| Compound | Space group | System | Method | Remark | Workfunction [eV] | experimental value |
|---|---|---|---|---|---|---|
| C54 TiSi2(110) surface | No. 70 | t_film = 4.1 Å | GGA-PBEsol | doubtful | 3.82 | TiSi2 (Fddd): work function = 4.53 eV (photoemission in ultrahigh vacuum) |
| InGaSTe | - | Co substituting for Ga in a sheet, 1 in 9 | r2SCAN+rVV10 | doubtful | 5.44 | - |
| La3PSe2(001) surface | No. 71 | t_film = 6.4 Å | r²SCAN | doubtful | 2.47 | - |
| Ir2PtGe4(001) surface | No. 12 | t_film = 5.6 Å | GGA-PBEsol | - | 4.61 | - |
| GeC(11-20) surface | No. 187 | t_film = 8.0 Å | GGA-PBEsol | - | 4.85 | - |
| Sr2IrO3(100) surface | No. 71 | t_film = 3.6 Å | HSE | - | 2.01 | - |
| Rh2CuAl(110) surface | No. 225 | t_film = 4.2 Å | GGA-PBEsol | - | 4.95 | - |
| CrFe5Ni6(100) surface | No. 12 | t_film = 6.1 Å | BEEF-vdW | doubtful | 5.15 | - |
| Y2IrSi2 | - | (100)-oriented slab, ≈13-Å-thick layer with the outermost Y substituted by Lu, indices in the ordered crystal's lattice basis | HISS+SOC | - | 3.72 | - |
| ZrNbW2N4 | P-6m2 | (11-20) surface, 7.3 Å film | vdW-DF-cx | - | 3.80 | - |
| PrAsO4(001) surface | No. 88 | t_film = 5.7 Å | PBEsol+SOC | - | 4.80 | - |
| ScCo6Ge6(10-11) surface | No. 191 | t_film = 11.3 Å | HSE | - | 4.96 | - |
| NiAg8(110) surface | No. 139 | t_film = 12.0 Å | LDA | - | 4.58 | - |
| Sc5IrNi4(110) surface | No. 123 | t_film = 8.8 Å | vdW-DF-cx | - | 3.07 | - |
| YSc2Al6(10-10) surface | No. 191 | t_film = 20.1 Å | GGA-PBEsol | - | 4.34 | - |
| CaCu2As2(100) surface | No. 129 | t_film = 6.2 Å | r²SCAN | - | 4.39 | - |